Calculated properties

At the MS1 level, a neutral lithium interstitial defect (Liᵢ) in Al₂NiO₄ [#74] (28-site supercell) shows a total magnetization of the cell of 7 μ_B and a maximum atom-resolved spin moment of 1.668 μ_B.
At the DFT-PBEsol level, Ag₂Cu₇ [#148] shows a D(E) averaged from about 0.4 eV below to about 0.4 eV above E_F of 0.299 states/eV per atom.
According to optPBE-vdW, ordered Sr₂InAu₃Sn₀.₅Ge₃.₅ [#121] has a D(E) averaged from about 0.4 eV below to about 0.4 eV above E_F of 0.327 states/eV per atom and a mixing enthalpy with respect to P-4m2 Sr₂InAu₃Sn₄ and P-4m2 Sr₂InAu₃Ge₄ of -0.546 meV atom⁻¹.
At the DFT-r2SCAN level, a sulfur atom occupying a phosphorus lattice site (S_{P}) in Ba₈PPd₃ [#166] (1-in-4 replacement) shows a ΔE_sub of -1.72 eV.
At the DFT-PBEsol level, a nickel atom occupying an aluminum lattice site (Ni_{Al}) (13-fold site) in Al₆Ru₅ [#12] (1-in-18 replacement) shows a D(E) averaged from about 0.4 eV below to about 0.4 eV above E_F of 0.782 states/eV per atom.
According to DFT-HSE06, the (110) surface of Hf3Zr2C5 [I4/mmm] (6.9 Å film) (remark: doubtful: it includes the strain energy of another functional's geometry) has a surface formation energy of 1.82 J m⁻².
According to HISS, BaUTe4 [C2/m] has a calculated E_gap of 0.00 eV.
According to DFT-PBEsol, a sodium atom occupying a vanadium lattice site (Na_{V}) in zircon LuO₄V (1-in-6 replacement) has a ΔE_sub of 13.38 eV.
According to DFT-HSE06, a neutral germanium monovacancy (V_{Ge}) (site 1 of 2) in C₃Ge₂Si₃ [#6] (32-atom host supercell, chemical potentials taken from the elemental phases) (remark: doubtful: it includes the strain energy of another functional's geometry) has an energy of formation of -0.34 eV.
At the r2SCAN0 level, neutral antisite sodium on the bismuth sublattice (Na_{Bi}) in BiNaO₆Sc₂ [#146] (40-site supercell) shows a calculated energy of the lowest unoccupied state relative to the highest occupied state of 0.000 eV, a total magnetization of the cell of 4 μ_B and a maximum atom-resolved spin moment of 0.758 μ_B.
Experimentally, Cd0.5Zn0.5S0.5Se0.5 (wurtzite, P63mc) has a band gap of 2.45 eV (film, 300 K, optical transmission). At the PBEsol+D3 level, ordered Cd₀.₅Zn₀.₅S₀.₅Se₀.₅ [#6] shows a calculated maximum gap around the Fermi energy of 0.684 eV and a calculated energy of the lowest unoccupied state relative to the highest occupied state of 0.684 eV.
According to HISS, a film, in (100) orientation, of Al₈Ru (approximately 13 Å thick, {110} in cubic notation, with titanium replacing the outermost aluminum) (remark: doubtful) has a work function φ of 3.43 eV.
According to DFT-HSE06, a (001) film of Ti4Nb2Mo (about 12 Å thick ({11-20} on the underlying hexagonal axes), with Ta for the outermost Nb) has a work function φ of 4.00 eV.
At the DFT-PBEsol level, a film, in (010) orientation, of BaF₄Mg (~7 Å thick, outermost F replaced by H) shows a VBM depth below vacuum of 5.43 eV.
At the DFT-HSE06 level, ordered Cd₀.₈Zn₀.₂Se₀.₆S₀.₄ [#5] shows a calculated E_gap of 1.81 eV.
According to DFT-HSE06, a germanium atom occupying a silicon lattice site (Ge_{Si}) in HfO₇Si₂Sn [#5] (16.7% Ge doping) has a lattice constant a of 7.047 Å, a b-axis lattice constant of 8.735 Å, a unit cell dimension c of 4.695 Å, a mean distance between the dopant and its 4 nearest neighbours of 1.745 Å and an atomic volume change ΔΩ/Ω_0 of 1.286 %.